Computed values

Crystal; Symmetry; System; Method; Result; experiment
RbTaNb2O8; C2/c, monoclinic; -; HSE06; theoretical E_g 5.00 eV; -
silver aluminate; P63/mmc, hexagonal; -; an optimally tuned hybrid with spin-orbit coupling; theoretical E_g 3.60 eV; AgAlO2 (Pna21): band gap = 2.83 eV
LiNi2Si4; R-3m, rhombohedral; -; r²SCAN; heat of formation -0.27 eV per atom; -
Sr2V3O9; Cc, monoclinic; -; r²SCAN+U; cell volume per atom 13.2 Å³/atom; -
BaPbO2; C2/c, monoclinic; (11-2) surface; r²SCAN; E_surf 0.33 J/m²; -
Zn4O3S; I-42m, tetragonal; -; HSE06; theoretical E_g 2.35 eV; -
Co3O4(OH)2; Pnma; -; r²SCAN+U; "shear modulus of elasticity 109 GPa; elastic modulus 268 GPa"; -
SrCa2SnTe4; I4/mmm, tetragonal; -; an optimally tuned hybrid with spin-orbit coupling; theoretical E_g 1.13 eV; -